Calculated properties

## ordered NiGe0.5Si0.5 [Pmn2_1, No. 31], +2% [100] uniaxial strain, lateral dimensions fixed
DFT-PBE results
calculated band gap: 0.0 eV

## Cd1 Mg5 S6 [Cmm2, No. 35]
rev-vdW-DF2 results
remark: doubtful: the gap is so narrow that the bands may be inverted
hole mass (harmonic mean over directions): 0.568 m_e

## Ti2PdZn [P4/mmm], -3% biaxial strain in the (001) plane, other dimensions held
DFT-PBEsol results
lowest optical phonon at the zone centre (negative if imaginary): 130.0 cm⁻¹

## cubic indium monophosphide [F-43m, No. 216], +1.2% isotropic strain within the (001) plane
SevenNet-l3i5+D3(BJ) (machine-learned potential) results
volume: 26 Å³ per atom
measured: unstrained InP (F-43m): volume = 25.27 Å³/atom (diffraction)